At the r2SCANh level, tetragonal GeLi2PbS4 in I-42m shows a volume of 21 Å³/atom.
At the HSE level, rhombohedral ScSiTe3 in R-3 shows a calculated smallest direct gap of 1.76 eV.
At the r2SCAN+rVV10 level, orthorhombic AsMn4RbSe3 in Cmcm shows a ρ of 4.16 g/cc, an energy above the convex hull of competing phases of 40 meV per atom and an E_coh of 3.75 eV atom⁻¹.
At the HSE level, triclinic BaNO3Re in P-1 shows a calculated band-gap energy of 4.5 eV.
At the r²SCAN level, CaAu2Si2 in I4/mmm shows a magnetic moment per atom of 0.0 μB per atom.
According to rev-vdW-DF2, rhombohedral CsNaO in R-3m has a ρ of 4.08 g/cc and an energy above the convex hull of competing phases of 13 meV per atom.
At the r2SCAN+rVV10 level, RbAuTe in Pmma shows a rigidity modulus of 10 GPa and an elastic modulus of 24 GPa.
According to r2SCAN+rVV10, trigonal Ag2Br6Ti in P-31m has a volume of 26 Å³/atom.
According to r²SCAN, YNiCuSi2 in I-4m2 has a rigidity modulus of 77 GPa and an elastic modulus of 195 GPa.
At the DD-RSH-CAM with spin-orbit coupling level, K3As7 in P1 shows a calculated Eg^dir − Eg (DD-RSH-CAM) of 0.12 eV.
At the r²SCAN level, MgCu4Sn-type MgNi4Y shows a rigidity modulus of 63 GPa and an elastic modulus of 163 GPa.
According to r²SCAN, monoclinic Hg13Li2Mn2O3 in Pm has a ρ of 10.69 g/cc, an energy above the convex hull of competing phases of 41 meV per atom, an E_coh of 1.85 eV atom⁻¹ and a N(EF) of 0.10 per eV per atom.
According to HSEsol, tetragonal Al2BaTe4 in P4/nbm has a calculated band-gap energy of 2.2 eV.
At the PBE0 level, RbBePO4 in Pna21 shows a calculated band-gap energy of 7.8 eV.
According to r²SCAN, monoclinic HfLa2MgO6 in P2_1/c has a ρ of 7.28 g/cc, an energy above the convex hull of competing phases of -3 meV per atom and an E_coh of 6.93 eV atom⁻¹.
According to GW (G₀W₀@HSE06), K2COS2·2H2O in P1 has a calculated band-gap energy of 5.8 eV.
According to r2SCANh, orthorhombic ClHOPb in Pnma has a volume of 18 Å³/atom. Measurements on it find a volume of 17.33 Å³/atom (diffraction).
According to r²SCAN, tetragonal Ca2Li2Sr in I4/mmm has a magnetic moment per atom of 0.0 μB per atom.
According to r²SCAN, tetragonal CuLiO in I4/mmm has a ρ of 4.27 g/cc and an E_coh of 4.07 eV atom⁻¹.
According to r2SCAN+U, monoclinic Li2Ni3O8Ru in C2/m has a largest atom-resolved magnetic moment of 1.51 Bohr magnetons and a μ_0M_s of 0.34 T.
According to GGA-PBE, rhombohedral As2BeK4 in R-3m has a ρ of 2.13 g/cc, an energy above the convex hull of competing phases of -60 meV per atom and an E_coh of 2.30 eV atom⁻¹.
At the GGA-PBE level, PuNi3-type GdFe3 in R-3m shows a volume of 15 Å³/atom. Experimentally, it has a volume of 15.70 Å³/atom (diffraction).
At the G0W0 with the Wannier-Mott model (from r2SCAN) level, orthorhombic perovskite BaHfS3 (remark: with the binding by the Wannier-Mott model) shows a calculated optical gap E_opt from G_0W_0 plus the Bethe-Salpeter equation of 2.39 eV.
According to r²SCAN, hexagonal CaO6Sb2 in P6_3/mcm has a volume of 14 Å³/atom. Experiment gives CaO6Sb2 (P-31m) a volume of 13.27 Å³/atom (294 K, diffraction).